Simulation summary

We ran DFT-PBE on the (11-20) surface of Ge3C [P3m1] (5.3 Å film) and found that its E_vac − E_F is 4.71 eV. When GaMn3 (cubic D0_3, Fm-3m) is measured, the saturation moment per atom is 0.133 μB (film, 300 K, on V-buffered MgO, possible atomic disorder). We ran DFT-PBEsol on D03 GaMn3 (remark: not the ground state) and found that its net spin moment is 0.74 μ_B/atom. We ran SCAN on the W_{Mo} defect in MoNbSe4 [P-6m2] (substitution level 1/4) and found that its mean density of states in a window of roughly ±0.4 eV centred on E_F is 0.385 states/eV per atom. We ran r2SCAN+D3(BJ) on a two-dimensional structure of AsO4P [Pnma] (2-layer-thick film) (remark: doubtful) and found that its electron effective mass is 1.09 mₑ. When ordered PdTe0.5Se1.5 [P2_1] is calculated with MACE-MPA-0 (machine-learned potential), the VRH shear modulus G is 22.01 GPa and the Young's modulus (Voigt–Reuss–Hill average) is 59.08 GPa. When a (11-20) film of Ga2NAs (about 7 Å thick (on the ordered crystal's own axes), with P for the outermost As) is calculated with DFT-PBEsol, the mean NN distance is 2.019 angstrom, the thickness between the outermost atoms is 6.348 angstrom and the substituent–host nearest-neighbor distance in the film is 2.280 angstrom. When the (11-20) surface of Mg2PCl [P-6m2] (11.2 Å film) is calculated with DFT (LDA), the electron affinity (EA) is 3.79 eV. In the lab, Mo0.5W0.5Se2 (monolayer, P63/mmc) shows an optical gap of 1.57 eV (monolayer, 300 K, photoluminescence). We ran PBE0@PBE on a sheet of WMoSe4 [Pmma] (4 layers) and found that its calculated bandgap is 2.03 eV. We ran r2SCAN+rVV10 on a two-dimensional structure of PtS2 [P-3m1] (3-layer-thick film) and found that its valence band maximum below the vacuum level is 5.64 eV. Measurements on bulk In0.5Ga0.5As (alloy, F-43m) find a band gap of 0.75 eV. When a (11-20) slab of ordered In0.5Ga0.5As [P3m1] (10.4 Å slab) is calculated with DFT-r2SCAN, the calculated E_g^dir is 1.282 eV. Measurements on EuTiO3 (Pm-3m) find a volume of 11.91 Å³/atom (diffraction). We ran DFT-r2SCAN on EuTiO3 [I4/mcm] and found that its mean atomic volume is 11.8 A^3/atom. When a film with its surfaces parallel to the (001) planes of CaCl2 (~10 Å thick, outermost Ca replaced by Mg) is calculated with DFT (LDA), the valence band maximum below the vacuum level is 7.40 eV.